NaInTe2 (R-3m) | DFT-PBEsol | E_form: -0.51 eV per atom
Mg2TaN3 (C2/c) | optB86b-vdW (remark: doubtful: it includes the strain energy of another functional's geometry) | E_form: -1.29 eV per atom
HfTaSi2CGe3 (Cm) | MACE-MPA-0 (machine-learned potential) | E_form: 0.06 eV per atom
Hf4Ir4Bi3Sb (P-43m) | DFT-r2SCAN | E_form: -0.78 eV per atom
ordered Si0.5Ge0.1Sn0.4 (R3m) | DFT-PBEsol | E_form: 0.11 eV per atom
ordered ZnS0.75Se0.25 (P3m1) | DFT-r2SCAN | E_form: -0.95 eV per atom
Ta4CN3 (Cmm2) | SCAN+rVV10 (remark: doubtful: it includes the strain energy of another functional's geometry) | E_form: -1.09 eV per atom
Ru3ZnGa2 (P4/mmm) | DFT-PBEsol | E_form: -0.16 eV per atom
zirconium tin carbide MAX phase | optB86b-vdW | E_form: -0.89 eV per atom
WV2C2Si (P6_3/mmc) | PET-OMat-S (machine-learned potential) | E_form: -0.34 eV per atom
SrRhGa3 (I4mm) | SevenNet-l3i5 (machine-learned potential) | E_form: -0.57 eV per atom
SnSb4Te7 (P-3m1) | DFT-r2SCAN (remark: doubtful: it includes the strain energy of another functional's geometry) | E_form: -0.15 eV per atom [measured: formation enthalpy -202.4 kJ/mol (powder, 298 K, EMF of concentration cells)]